Calculated properties

GaSb doped to 10^16.5 cm⁻³ with silicon and grown at 700 °C with the anion chemical potential a fraction 0.5 of the way from the anion-poor to the anion-rich limit by VASP (PBEsol with hybrid band edges) (remark: in holes, at the solubility limit) → log10 of the doping limit per cm³ 19.70
Rh2NiGe [Fm-3m] by r²SCAN → largest atomic moment 0.83 μB, magnetisation 0.28 T, size of the spin polarisation at Fermi level 85 %, lead of parallel spins over the best other order 16 meV per magnetic atom [measured: saturation moment per atom 0.1425 μB (4.2 K, magnetization)]
Si: the Si(001) surface with 2 F and 1 Si added, structure ead806 by our DFT code (PBEsol) → energy from the start -2.60 eV
strained GaSb with ε = +1.4% by golden rule with model ε(q) on k·p from HSE with spin-orbit coupling, exact exchange interpolated by composition → log10 of the direct hole Auger coefficient Cp -28.93 cm⁶/s